PET-OMat-S+D3(BJ) (machine-learned potential) run on In4PbGe3Te4 [Pm], +0.75% biaxial strain in the (001) plane finished: volume = 33.0 Å³/atom
DFT-PBEsol run on trigonal Ta2Ru [P-3m1, trigonal] finished: volume = 16.0 Å³/atom
DFT (LDA) run on cubic TiMnIrSn [F-43m, cubic] finished: volume = 14.2 Å³/atom
PET-MAD-S 1.6+D3(BJ) (machine-learned potential) run on tetragonal Mg2CdZnTe4 [I-42m, tetragonal] finished: volume = 32.1 Å³/atom
MACE-MPA-0 (machine-learned potential) run on monoclinic Y4SnTe4 [C2/m, monoclinic] finished: volume = 33.2 Å³/atom
PET-OMat-S (machine-learned potential) run on orthorhombic Ti5Ni3Pd3Al [Imm2, orthorhombic] finished: volume = 14.4 Å³/atom
optPBE-vdW run on rhombohedral Ba4Se3 [R-3m, rhombohedral] finished: volume = 42.0 Å³/atom
DFT-r2SCAN run on cubic NbGaF3 [Pm-3m, cubic] finished: volume = 15.2 Å³/atom
r2SCAN+rVV10 run on tetragonal rutile SnO2, under biaxial strain of -3% in the (100) plane finished: volume = 11.7 Å³/atom [measured: unstrained SnO2 (P42/mnm): volume 11.92 Å³/atom (diffraction)]
MS1 run on hexagonal Ni3Sb [P63/mmc, hexagonal], under 5 GPa finished: volume = 12.1 Å³/atom [measured: Ni3Sb (Pmmn) at ambient pressure: volume 13.02 Å³/atom (diffraction)]
SevenNet-l3i5 (machine-learned potential) run on tetragonal Ta2V2NbCr7Mo4 [I-42m, tetragonal] finished: volume = 14.3 Å³/atom
DFT-r2SCAN run on rhombohedral Zn2HfSiO6 [R3, rhombohedral] finished: volume = 10.1 Å³/atom
DFT-PBEsol run on trigonal AuCu3Sn4 [P-3m1, trigonal], uniaxially strained by +0.5% along [11-20] finished: volume = 19.3 Å³/atom
DFT-PBEsol run on rhombohedral Cd6S5Te [R3, rhombohedral], under 6 GPa finished: volume = 24.0 Å³/atom
DFT-r2SCAN run on rhombohedral Al6Se3S2 [R-3m, rhombohedral] finished: volume = 21.7 Å³/atom
MACE-MPA-0 (machine-learned potential) run on monoclinic Fe3Pt2Ni [C2/m, monoclinic] finished: volume = 13.4 Å³/atom